Computed values

PET-MAD-S 1.6 (machine-learned potential) run on TiWO₅ (Amm2), +4.5% [100]/[010] shear strain finished: energy relative to the unstrained cell = 5.399 meV/atom, shear stress = 2.999 GPa
GGA-PBE run on CoNiCu₂ (Pmm2), uniaxial strain ε = +0.5% along [001] finished: lattice constant a = 2.487 Å, lattice constant b = 4.222 Å, lattice constant c = 4.384 Å, density = 8.828 g/cm³, mean distance to the nearest neighbour = 2.487 Å, shortest distance from Co to its first shell of neighbours = 2.487 Å
r²SCAN run on ordered PtS₁.₂₅Te₀.₅Se₀.₂₅, two-dimensional structure (remark: doubtful) finished: electron affinity = 4.18 eV
GFN1-xTB (tight binding) run on CuAu-ordered GaInP2 (P-4m2), at 1.5 GPa finished: lowest optical phonon at the zone centre (negative if imaginary) = 65.30 cm⁻¹
HSE06@PBE run on ordered In₀.₅Ga₀.₅Se, two-dimensional structure, +3.2% uniaxial strain along the shortest lattice vector, other dimensions fixed finished: calculated band gap = 2.15 eV
GGA-PBEsol run on LuAlO3 (R3c) (remark: doubtful) finished: hole mass (harmonic mean over directions) = 0.885 m_e
rSCAN run on BiSbTe₃, two-dimensional structure (remark: doubtful) finished: electron affinity = 4.47 eV
GGA-PBEsol run on FeRu (P4/nmm), +3% (001) biaxial strain finished: strain normal to the (001) plane = -3.614 %
GGA-PBEsol run on ordered HfPtS₃.₅Se₀.₅ (Cm), constrained to the Hf₂Sn₂S₇Se lattice (remark: doubtful) finished: hole mass (harmonic mean over directions) = 1.149 m_e
GFN1-xTB (tight binding) run on ordered Sn₀.₃₇₅Si₀.₁₂₅Ge₀.₅ (P3m1), -1% (112̄0) biaxial strain finished: energy relative to the unstrained cell = 1.062 meV/atom, mean in-plane stress, positive in tension = -0.697 GPa
MACE-MPA-0 (machine-learned potential) run on ordered In₀.₅Ga₀.₅AlO₃ (Cm) finished: lowest optical phonon at the zone centre (negative if imaginary) = 96.54 cm⁻¹
PET-MAD-S 1.6 (machine-learned potential) run on ordered In₀.₂₅Sc₀.₇₅N (P6̄m2) (remark: without LO-TO splitting) finished: highest zone-center phonon = 592 cm⁻¹
HSE06@PBE run on AlCl3, sheet finished: calculated band gap = 7.12 eV
HSE06@PBE run on K2TeO3 (P-3), -3% biaxial strain in the (0001) plane finished: calculated band gap = 4.72 eV
GGA-PBE run on Pb₃WO₅BrCl (Cmcm), -1% (010) biaxial strain finished: volume = 19.7 Å³ per atom
SevenNet-0 (machine-learned potential) run on LaScO₃ (R3̄c), external pressure of 3 GPa finished: volume = 13.3 Å³ per atom; vs lab value: LaScO3 (Pnma) at ambient pressure: volume 13.31 Å³/atom (diffraction)
SevenNet-0 (machine-learned potential) run on BNbO4 (I41/amd) finished: formation energy = -2.52 eV per atom
GGA-PBEsol run on Na₃Hg (Fm3̄m), external pressure of 4.5 GPa finished: density of states within about 0.2 eV of the Fermi level = 0.387 states/eV per atom, mean Fermi velocity = 8.320 10⁵ m/s
rev-vdW-DF2 run on GaVSi2 (R3m) finished: calculated band gap = 0.00 eV
r²SCAN run on TiPt₂S₂Se₄, two-dimensional structure, uniaxial ε = -1% along the shortest lattice translation finished: transverse strain in the plane = 0.249 %
PBE+D3(BJ) run on ordered Hf₀.₅Ti₀.₅S₂ (P2/m), external pressure of 2 GPa finished: lattice constant a = 5.477 Å, lattice constant b = 3.461 Å, lattice constant c = 5.986 Å, density = 5.189 g/cm³, mean distance to the nearest neighbour = 2.437 Å, shortest distance from Ti to its first shell of neighbours = 2.422 Å
PBE+D3 run on zinc blende AlN, +1.6% (110) biaxial strain finished: energy relative to the unstrained cell = 7.486 meV/atom, mean in-plane stress, positive in tension = 7.025 GPa
r2SCAN+rVV10 run on PbGe₃ (P4̄m2) finished: lowest optical phonon at the zone centre (negative if imaginary) = 45.30 cm⁻¹
GGA-PBEsol run on SrCaZrMnO₆ (Pmmm) finished: volume = 12.2 Å³ per atom
GLLB-SC run on ordered MgBr₁.₅Cl₀.₅, two-dimensional structure finished: calculated band gap = 6.72 eV
PET-OMAD-S+D3(BJ) (machine-learned potential) run on Ga2TeSe (P-3m1), +1.2% biaxial strain in the (0001) plane finished: volume = 25.9 Å³ per atom
r²SCAN run on PdAuSn₈ (C222), -0.75% (001) biaxial strain finished: lattice constant a = 6.451 Å, lattice constant b = 11.60 Å, lattice constant c = 6.571 Å, density = 8.463 g/cm³, mean distance to the nearest neighbour = 2.811 Å, shortest distance from Pd to its first shell of neighbours = 2.796 Å
GGA-PBE run on Ni₄B₃ (C2/c) finished: density of states within about 0.4 eV of the Fermi level = 0.449 states/eV per atom
Stillinger-Weber (force field) run on Cd3S2Se (Cm), -2.25% biaxial strain in the (100) plane, other dimensions held finished: energy relative to the unstrained cell = 11.88 meV/atom, mean in-plane stress, positive in tension = -3.419 GPa
HSEsol run on NaAg₃Li₄S₄ (P4̄3m), (001) biaxial strain, ε∥ = +2%, ε⊥ = 0 finished: calculated smallest direct gap = 1.916 eV
PET-OMat-S (machine-learned potential) run on Ti₂Nb₃VN₆ (Cm), -1% (001) biaxial strain finished: volume = 10.1 Å³ per atom
rVV10 run on Al₂B₂N₃P (P6̄m2) finished: calculated band gap = 0.00 eV